Computed values

Ga2PAs (Cm) / PBEsol / calculated minimum direct band gap 0.804 eV [experiment: GaP0.5As0.5 (alloy, F-43m): smallest direct gap 2.04 eV (polycrystal, 1e+17 carriers per cm³, 300 K, electroreflectance)]
epsilon-SnCu3 (Pmmn, #59) / PBEsol / a 4.266 Å / unit-cell edge length b 5.436 Å / lattice parameter c 4.773 Å / density ρ 9.280 g cm⁻³ / average nearest-neighbor distance 2.597 Å [experiment: a = 4.32, b = 5.49, c = 4.74 Å (diffraction, on the paper's own axes), density 8.9 g/cm³ (orthorhombic Cu3Ti type)]